ScOF (C2/m) by HSE06 hybrid DFT → cell volume per atom 14.4 Å3/atom [observed: ScOF (P21/c): volume 11.46 Å³/atom (diffraction)]
CuBO₂ (I4̄2d, no. 122) by r2SCAN meta-GGA (remark: or more) → highest hole effective mass in any crystal direction 50 mₑ
K₂PdBi (Cmcm, no. 63) by r2SCAN+rVV10 → calculated bandgap energy 0.00 eV
zinc chromate(VI) (ZnCrO₄) (Cmcm, no. 63) by r2SCAN+rVV10 → calculated density 4.29 g/cm3, formation energy ΔEcp relative to the most competing phases -58 meV/atom, atomisation energy per atom 4.61 eV atom⁻¹
sodium aluminum molybdate (NaAlMo₂O₈) (P3̄m1, no. 164) by r2SCAN meta-GGA → highest Γ-point phonon frequency without LO–TO splitting 1012 cm⁻¹, wavenumber of the most intense Raman band in the 120–400 cm⁻¹ region 377 cm⁻¹, differential Raman cross-section per unit volume of the most intense peak between 120 and 400 cm⁻¹ 145.5 10⁻⁹ per cm and steradian, total Raman dS/dΩ (non-LO modes, 120–400 cm⁻¹) 306.7 10⁻⁹ per cm and steradian, area of the most intense Raman band in the 120–400 cm⁻¹ range as a percentage of the full-spectrum area 21 %
HfSb₂O₆ (P3, no. 143) by r2SCAN with independent particles and HSE06's gap → ε∞ (IPA) 4.57, Abbe number Vd 17.9, variation of the optical absorption onset with polarisation 0.24 eV, photovoltaic efficiency limit for an absorber thickness of 500 nm 3.1 %, α at λ = 589 nm 0.00 per μm
ThAu₂Ge₂ (I4/mmm, no. 139) by r2SCAN meta-GGA → spectral width of the hyperbolic region 0.00 eV, chroma 1, CIE 1976 lightness (L*) 80, a* -1, CIE 1976 colour parameter b* 1, lowest plasma energy Ep over electric-field directions 3.53 eV
lithium boronitride (Li₃BN₂) (I4/mmm, no. 139) by HSE06 hybrid DFT → calculated direct gap Eg^dir 2.83 eV
terbium manganite (TbMnO₃) (Cmcm, no. 63) by r2SCAN meta-GGA (remark: 4f moments left out; the magnetic order is undecided) → net magnetization 0.80 μ_B/atom
NaYSe₂ (R3̄m, no. 166) by an independent-particle absorption spectrum (r2SCAN+rVV10, shifted to HSE06's gap) → ε∞ (IPA) 5.47, Abbe number Vd 12.1, variation of the optical absorption onset with polarisation 0.00 eV, calculated optical absorption edge minus bandgap 1.05 eV
WMoBC (Cmcm, no. 63) by r2SCAN meta-GGA → 58.4 nm reflectivity calculated with time-dependent DFT 36.9 %, 30.4 nm reflectivity calculated with time-dependent DFT 1.15 %, TDDFT absorption depth at 58.4 nm 5.3 nm, TDDFT absorption depth at 30.4 nm 11.4 nm
NaBe₄P₃ (P4/mmm, no. 123), temperature: 300 by PET-MAD, anharmonic (SCPH), on a structure that the potential relaxed and DFT didn't → lowest static phonon frequency in the supercell at 300 K (SCPH, machine-learned potential) 1 cm⁻¹, static-limit frequency of the lowest-lying mode that doubles the unit cell, from SCPH at 300 K with a machine-learned force field 1 cm⁻¹, static-limit frequency of the softest q = 0 optical phonon (if polar) at 300 K from SCPH with a machine-learned force field 80 cm⁻¹, anharmonicity metric σA (MLFF-based SCPH, T = 300 K) 0.28, MLIP-based SCPH lattice vibrational free energy at 300 K 33.4 meV/atom
SrZnSb₂ (P4/nmm, no. 129), wavelength: 555, thickness: 10 by PBEsol, for the best-conducting or the mean polarisation (remark: above a zero of ε1 at 1.54 eV that is too damped to count) → energy ħω_pl of the lowest plasma resonance (highest-conductivity or mean polarisation) 13.24 eV
vanadium(III) oxyfluoride (VOF) (Pmn2₁, no. 31) by r2SCAN+U → net magnetization 0.67 μ_B/atom
gallium monoarsenide (GaAs), temperature: 300, bands: hse06, carriers: electrons, doping: 19 by strained cells' stresses (r2SCAN) → longitudinal elastic constant supplied to AMSET 136 GPa
sodium metaniobate (NaNbO₃) (R3m, no. 160) by r2SCAN meta-GGA → ion-clamped dielectric constant 4.74, lowest optic-mode frequency ω_opt,min 92 cm⁻¹, highest zone-centre vibrational frequency including the LO shift 882 cm⁻¹, vibrational frequency of sodium moving in phase with its own copies 133 cm⁻¹